Computed values

With r²SCAN, we obtain for Cs3Rb3TeSe5 (P31m) (superlattice period 2 + 2) a median energy of the optical transitions of 6.167 eV.
Calculations on cubic CaSiO3 perovskite (Pm-3m) with HSE06 yield a volume of 9.1 Å³ per atom. When CaSiO3 (P-1) is measured, the volume is 12.56 Å³/atom (diffraction).
With PBEsol, we obtain for Ta6FeRu (C2/m) (superlattice period 2 + 2) a calculated band gap of 0.00 eV.
Calculations on Fe4Ti2SiGe (P4/mmm) (superlattice period 1 + 1) with r²SCAN yield a hole mass (harmonic mean over directions) of 0.441 m_e.
Calculations on Ag2ScAlO4 (P2/m) (1 + 1 superlattice) with HSE06 yield a volume of 12.4 Å³ per atom.
With r²SCAN, we obtain for Co3Ni (P4/mmm) a density of states within about 0.4 eV of the Fermi level of 0.867 states/eV per atom, a spin polarisation near the Fermi level of -70.93 % and a largest spin moment on one atom of 1.963 μB.
Calculations on chalcopyrite MgSiSb2 with HSE06 (remark: doubtful) yield an electron effective mass of 0.37 electron masses.
Calculations on rutile-type ZrO2 with HSE06 yield a density of 5.349 g/cm³, a mean distance to the nearest neighbour of 2.099 Å, a lattice constant a of 4.854 Å, a lattice constant c of 3.246 Å and a mean distance from Zr to its 6 nearest neighbours of 2.100 Å. Measurements on ZrO2 (phase not stated) find a density of 5.8 g/cm³ (fused material).
Calculations on Cs2AuCuTeSe (Cm) (superlattice period 1 + 1) with SOGGA yield an electron effective mass of 0.36 electron masses.
Calculations on W2SiGe3 (Amm2) with HSE06 yield a calculated band gap of 0.00 eV.
With r²SCAN, we obtain for Y5C (R-3m) a lattice constant a of 3.603 Å, a lattice constant c of 45.43 Å, a density of 4.454 g/cm³, a mean distance to the nearest neighbour of 3.032 Å and a mean distance from C to its 6 nearest neighbours of 2.479 Å.
Calculations on RbKBa2P2 (P-4m2) (1 + 1 superlattice) with r²SCAN yield a formation energy of -0.84 eV per atom.
Calculations on LaCoGa2Bi (P4/mmm) with r²SCAN yield a bulk modulus of 72 GPa.
With BLYP, we obtain for Mo3Mg (Pm-3n) (remark: doubtful: it includes the strain energy of another functional's geometry) a formation energy of 0.20 eV per atom.
With r²SCAN, we obtain for K2FeRuO6 (R-3m) (superlattice period 2 + 2) a volume of 11.6 Å³ per atom.
Calculations on Ti4CrWAl4 (P4/m) with LDA yield a density of states within about 0.4 eV of the Fermi level of 0.758 states/eV per atom, a spin polarisation near the Fermi level of -15.43 % and a largest spin moment on one atom of 2.804 μB.
Calculations on TiWCoAg (Pm) with HSE06 yield a calculated band gap of 0.00 eV.
With PBEsol, we obtain for DyCuOTe (P4/nmm) a formation energy of -1.82 eV per atom.
Calculations on Co2PtGa3 (P4/mmm) with r2SCAN-L yield a density of states within about 0.4 eV of the Fermi level of 0.402 states/eV per atom.
With PET-OMat-S (machine-learned potential), we obtain for Sc2AsSb (R-3m) a volume of 23.0 Å³ per atom.
Calculations on Fe3CoPdPt (P2/m) (2 + 2 superlattice) with PBEsol yield a volume of 12.5 Å³ per atom.
With MACE-MPA-0 (machine-learned potential), we obtain for Ga2Al2P3Sb (P3m1) a volume of 22.9 Å³ per atom.
Calculations on Na2SrSe2 (P-3m1) with PET-OMat-S (machine-learned potential) yield a volume of 28.4 Å³ per atom.
With SevenNet-0 (machine-learned potential), we obtain for Hf4Zr3Ti3Rh2 (R-3m) (superlattice period 1 + 1) a formation energy of -0.21 eV per atom.